scheelite SrWO4 (I41/a), +3% uniaxial strain along [110] / HSE06 hybrid DFT / calculated smallest direct gap 6.030 eV / strain energy 3.398 meV/atom / stress along the uniaxial loading direction (positive for tension) 2.426 GPa
BaLaPt (P4/nmm), on the lattice of BaCaPt / BLYP (remark: doubtful) / density of states N(E) averaged over approximately E_F ± 0.2 eV 1.253 states/eV per atom
orthorhombic Sr₂Cu₃O₅ (Cmmm), under biaxial strain of -2% in the (010) plane / HSE06 hybrid DFT / density of states N(E) averaged over approximately E_F ± 0.2 eV 0.154 states/eV per atom / strain energy 0.060 meV/atom / avg. in-plane stress (+ = tension) -0.183 GPa
tetragonal EuSrTi₂O₆ (I4̄2m), under biaxial strain of -0.75% in the (001) plane / DFT (PBEsol) / calculated E_g 0.00 eV
monoclinic cesium diuranate (C2/m) / r2SCAN meta-GGA / cell parameter a 14.58 angstrom / lattice parameter b 4.338 angstrom / c lattice constant 7.554 angstrom / ρ 6.480 g/cm3 / mean nearest-neighbour distance 2.153 angstrom / cell angle beta (conventional cell) 113.6 deg
tetragonal ordered Ge₀.₅Sn₀.₅PbC (I4̄m2) / HISS / density of states N(E) averaged over approximately E_F ± 0.2 eV 0.326 states/eV per atom
tetragonal WSi (P4/nmm) / RPA@r²SCAN / ΔH_f -0.20 eV per atom
C2H2N6O4 (P21/c), at 2 GPa / r²SCAN+rVV10 / volume per atom 9.7 Å3/atom [experiment: C2H2N6O4 (P21/c) at ambient pressure: volume = 11.47 Å³/atom (293 K, diffraction)]